{"compound": "C4Br2F6Te", "space_group": "No. 15", "system": "P = 4.5 GPa", "method": "r²SCAN+D3(BJ)", "theoretical band gap [eV]": 2.42}
{"compound": "CIN", "space_group": "Pmmn", "method": "rVV10", "density [g/cm³]": 3.307, "mean distance to the nearest neighbour [Å]": 1.457, "lattice constant a [Å]": 4.277, "lattice constant b [Å]": 6.082, "lattice constant c [Å]": 5.905, "mean distance from the I site to its first shell of neighbours [Å]": 2.036}
{"compound": "MgHg2WN4", "space_group": "No. 121", "method": "r2SCAN meta-GGA", "density [g/cm³]": 9.209, "mean distance to the nearest neighbour [Å]": 2.015, "lattice constant a [Å]": 4.860, "lattice constant c [Å]": 10.16, "mean distance from the Hg site to its 4 nearest neighbours [Å]": 2.305}
{"compound": "Ni2CoCuSn4", "space_group": "No. 164", "method": "GGA-PBEsol", "elastic constant C33 [GPa]": 207.4, "elastic constant C44 [GPa]": 77.98, "Poisson's ratio (Hill average)": 0.308, "longitudinal speed of sound in a polycrystal [km/s]": 4.709, "transverse speed of sound in a polycrystal [km/s]": 2.478, "elastic Debye temperature [K]": 320.8}
{"compound": "ZnGa3", "space_group": "P4/mmm", "system": "+1.5% uniaxial strain along [110]", "method": "HSE06 hybrid DFT", "density of states within about 0.2 eV of the Fermi level [states/eV per atom]": 0.331, "mean Fermi velocity [10⁵ m/s]": 14.36}
{"compound": "Sn4Mg4Te3Se5", "space_group": "Cmm2", "method": "rev-vdW-DF2", "hole mass (harmonic mean over directions) [m_e]": 0.224}
{"compound": "CaSnI4", "space_group": "No. 12", "method": "rev-vdW-DF2", "remark": "without LO-TO splitting", "highest zone-center phonon [cm⁻¹]": 189}
{"compound": "Cr2Ni3", "space_group": "No. 139", "method": "SevenNet-l3i5 (machine-learned potential)", "bulk modulus [GPa]": 236}
{"compound": "SrY2S3", "space_group": "No. 164", "system": "ordering with P3m1 symmetry, 33% of pairs unlike", "method": "MACE-MPA-0 (machine-learned potential)", "shear modulus (Hill average) [GPa]": 43.64, "Young's modulus (Hill average) [GPa]": 109.3, "elastic constant C11 [GPa]": 129.7, "elastic constant C12 [GPa]": 38.54, "elastic constant C13 [GPa]": 53.65, "elastic constant C33 [GPa]": 109.0}
{"compound": "Ti5VC6", "space_group": "No. 12", "method": "GGA-PBEsol", "formation energy [eV per atom]": -0.86}
{"compound": "Mo5Al2C3", "space_group": "No. 166", "method": "GGA-PBEsol", "volume [Å³ per atom]": 12.6}
{"compound": "In4GaP3As2", "space_group": "No. 44", "system": "(001) biaxial strain, ε = -1%", "method": "GGA-PBEsol", "volume [Å³ per atom]": 25.0}
{"compound": "UBi2O6", "space_group": "No. 164", "system": "(0001) biaxial strain, ε = +1%", "method": "r2SCAN meta-GGA", "remark": "without LO-TO splitting", "highest zone-center phonon [cm⁻¹]": 644}
{"compound": "C6H11NO5", "space_group": "No. 1", "system": "uniaxial strain ε = +1.5% along [010]", "method": "PET-OMAD-S+D3(BJ) (machine-learned potential)", "volume [Å³ per atom]": 7.9, "experimental value": "unstrained C6H11NO5 (P1): volume 8.15 Å³/atom (150 K, diffraction)"}
{"compound": "PtGeS", "space_group": "Pca21", "method": "DFT-LDA", "hole mass (harmonic mean over directions) [m_e]": 0.376}
{"compound": "C22H12S4", "space_group": "No. 2", "system": "P = 2 GPa", "method": "rVV10", "remark": "doubtful: the cell isn't fully relaxed", "hole mass (harmonic mean over directions) [m_e]": 3.529}
{"compound": "Mg2SSe", "space_group": "No. 156", "method": "GGA-PBEsol", "elastic Debye temperature [K]": 281.0}
{"compound": "Ca2W2N5", "space_group": "C2/m", "method": "GGA-PBEsol", "mean distance from the Ca site to its 5 nearest neighbours [Å]": 2.479}
{"compound": "Al8Sn", "space_group": "No. 139", "method": "SCAN+rVV10", "formation energy [eV per atom]": 0.06}
{"compound": "SrMg2Cd6", "space_group": "No. 71", "method": "MACE-MPA-0 (machine-learned potential)", "bulk modulus [GPa]": 32}
{"compound": "LaBi2", "space_group": "No. 65", "method": "SG4", "remark": "doubtful: it includes the strain energy of another functional's geometry", "energy relative to the Cmcm structure [meV/atom]": 8.34}
{"compound": "MgMn2SnO6", "space_group": "R3", "method": "GGA-PBEsol", "largest spin moment on one atom [μB]": 3.885}
{"compound": "TbPdC2", "space_group": "No. 38", "method": "MS-B86bl", "remark": "doubtful: it includes the strain energy of another functional's geometry", "formation energy [eV per atom]": -0.22}
{"compound": "MnB4", "space_group": "Pnnm", "method": "GGA-PBEsol", "remark": "doubtful: two programs disagree under PBEsol", "extinction coefficient at 589 nm": 1.018}
{"compound": "AuAg2Te2", "space_group": "No. 12", "method": "PET-OMat-S (machine-learned potential)", "remark": "without LO-TO splitting", "highest zone-center phonon [cm⁻¹]": 147}
{"compound": "WPd2NiGe2", "space_group": "No. 115", "system": "P = 6 GPa", "method": "r2SCAN meta-GGA", "volume [Å³ per atom]": 14.4}
{"compound": "AlBiO3", "space_group": "P-3m1", "method": "MACE-MPA-0 (machine-learned potential)", "volume [Å³ per atom]": 13.5}
{"compound": "Eu3Cu3Sb4", "space_group": "No. 220", "method": "PBE+U", "magnetic moment [μB per atom]": 0.00}
{"compound": "Ti4InN2S", "space_group": "No. 187", "system": "(11-20) biaxial strain, ε = +1.2%", "method": "MVS", "density of states within about 0.2 eV of the Fermi level [states/eV per atom]": 0.523}
{"compound": "La5Sn3", "space_group": "No. 193", "method": "DFT-LDA", "remark": "doubtful: it includes the strain energy of another functional's geometry", "formation energy [eV per atom]": -0.69}
{"compound": "LaCoSi2", "space_group": "Cmcm", "method": "PBEsol+DMFT", "largest lasting moment of a d shell in the paramagnet [μB]": 0.130, "largest instantaneous moment of a d shell [μB]": 1.366, "mass enhancement of the quasiparticles": 1.208}
{"compound": "pyrochlore Y2V2O7", "system": "P = 6 GPa", "method": "MACE-MPA-0 (machine-learned potential)", "volume [Å³ per atom]": 11.5}